| formula | symmetry | functional | V/N [Å³ per atom] | experimental value |
|---|---|---|---|---|
| zinc blende beryllium selenide | - | HSE06 | 17.1 | - |
| half-Heusler ScAuSn | #216 | r²SCAN | 22.5 | volume = 22.04 Å³/atom (diffraction) |
| NbIr2 | P4/mcc | r2SCAN+rVV10 | 15.9 | - |
| Ga4RhN5 | #115 | r²SCAN | 11.6 | - |
| Na2V6C11 | #69 | r²SCAN | 11.0 | - |
| strontium monouranate (SrUO4) | #65 | r²SCAN | 16.4 | - |
| Gd8Ti7O24 | P-1 | r²SCAN | 11.9 | - |
| Na8Ag3Cd | #89 | PBEsol | 26.8 | - |